Q: What does EAM (force field) give for Ta2W7 [P-3m1]?
A: The cell volume per atom is 16 Å3/atom.

Q: What does BEEF-vdW give for Co2ZrGe2 [I4/mmm]?
A: The cell volume per atom is 15 Å3/atom.

As measured, SrSnO3 (Pnma) has a volume of 13.13 Å³/atom (diffraction).
Task: estimate the GGA-PBEsol result for strontium stannate [R-3].
Answer: cell volume per atom 15 Å3/atom

Q: What does PET-OMAD-S (machine-learned potential) give for TiCu3 [P4/mmm]?
A: The cell volume per atom is 12 Å3/atom.

Task: estimate the r²SCAN+D3(BJ) result for Fr2AgAuS2 [C2/m].
Answer: cell volume per atom 34 Å3/atom

Q: What does HISS give for PtAu [R-3m]?
A: The cell volume per atom is 16 Å3/atom.

Measurements on unstrained CuS (P63/mmc) find a volume of 17.01 Å³/atom (diffraction).
Task: estimate the r²SCAN+D3(BJ)-ATM result for CuS [P63mc] (+2.4% biaxial strain in the (0001) plane).
Answer: cell volume per atom 17 Å3/atom

Task: estimate the vdW-DF3-opt1 result for AuCuCoSn [P3m1] (at 10 GPa).
Answer: cell volume per atom 16 Å3/atom

When unstrained TiO2 (P42/mnm) is measured, the volume is 10.41 Å³/atom (diffraction).
Q: What does GGA-PBEsol give for titanium dioxide-II (-1.2% uniaxial deformation along [010])?
A: The cell volume per atom is 10 Å3/atom.

Q: What does HSE12s give for LaIrP [I41md]?
A: The cell volume per atom is 20 Å3/atom.

Q: What does r²SCAN give for NaLi2As [Fm-3m]?
A: The cell volume per atom is 16 Å3/atom.

When Li3N (P6/mmm) is measured, the volume is 11.36 Å³/atom (diffraction).
Task: estimate the PET-MAD-S 1.6 (machine-learned potential) result for Li3N [Pm-3m].
Answer: cell volume per atom 14 Å3/atom

Task: estimate the PET-MAD-S 1.6 (machine-learned potential) result for Nb2W5 [R-3m] (+1% biaxial strain in the (0001) plane).
Answer: cell volume per atom 17 Å3/atom

Q: What does r²SCAN give for ordered Ba0.75Sr0.25C2 [C2]?
A: The cell volume per atom is 22 Å3/atom.

Q: What does BEEF-vdW give for HfPt2S2Se4 [Cm] (remark: doubtful: it relaxed to a cell whose proportions differ from the given one's by over 8%)?
A: The cell volume per atom is 25 Å3/atom.

When HgF (I4/mmm) is measured, the volume is 18.25 Å³/atom (diffraction).
Task: estimate the PET-OMat-S+D3(BJ) (machine-learned potential) result for HgF [I4/mmm].
Answer: cell volume per atom 19 Å3/atom

Q: What does GGA-PBEsol give for chalcopyrite BeGeAs2?
A: The cell volume per atom is 20 Å3/atom.

Q: What does r²SCAN give for GaAl4P5 [I-4m2]?
A: The cell volume per atom is 21 Å3/atom.

Measurements on CuCrO2 (R-3m) at ambient pressure find a volume of 10.91 Å³/atom (diffraction).
Q: What does MACE-MPA-0+D3(BJ) (machine-learned potential) give for cuprous chromite [Cmcm] (at 4.5 GPa) (remark: doubtful: it relaxed to a cell whose proportions differ from the given one's by over 8%)?
A: The cell volume per atom is 11 Å3/atom.

Task: estimate the LDA result for ZnPbSn2P3Sb [P1] (+1% biaxial strain in the (100) plane).
Answer: cell volume per atom 26 Å3/atom

Q: What does rigid-ion Morse (force field) give for Sr6ZrO8 [Fm-3m]?
A: The cell volume per atom is 18 Å3/atom.

Task: estimate the r²SCAN-L result for ordered VNiGe0.5Si0.5 [P4mm].
Answer: cell volume per atom 13 Å3/atom

In experiments on SrZn5 (Pnma), the volume is 19.59 Å³/atom (diffraction).
Q: What does LDA give for SrZn5 [P6/mmm]?
A: The cell volume per atom is 17 Å3/atom.

Task: estimate the HSE03 result for Rh4Ni [I4/m] (at 10 GPa).
Answer: cell volume per atom 13 Å3/atom

Task: estimate the GGA-PBEsol result for potassium phosphide [P63/mmc].
Answer: cell volume per atom 34 Å3/atom

Experiment gives KSnAs (P63mc) a volume of 31.13 Å³/atom (diffraction).
Task: estimate the rMS-RPBEl result for KSnAs [R3m].
Answer: cell volume per atom 33 Å3/atom

Q: What does MACE-MPA-0 (machine-learned potential) give for LiSrTlCl6 [P312]?
A: The cell volume per atom is 29 Å3/atom.

When unstrained BeO (P42/mnm) is measured, the volume is 6.97 Å³/atom (diffraction).
Task: estimate the r²SCAN result for β-beryllium oxide (+4.5% uniaxial deformation along [100]).
Answer: cell volume per atom 7 Å3/atom

Q: What does B3PW91 give for Ca6SnPbNF [F-43m]?
A: The cell volume per atom is 24 Å3/atom.

Task: estimate the HSE06 result for ZrZnGa [C2/m].
Answer: cell volume per atom 17 Å3/atom

Experiment gives unstrained SnS (Pnma) a volume of 24.54 Å³/atom (diffraction).
Task: estimate the LDA result for alpha-tin monosulfide (+1% (100) biaxial strain).
Answer: cell volume per atom 23 Å3/atom

Task: estimate the GGA-PBEsol result for nickel stannate [R-3] (-0.75% uniaxial deformation along [11-20]).
Answer: cell volume per atom 11 Å3/atom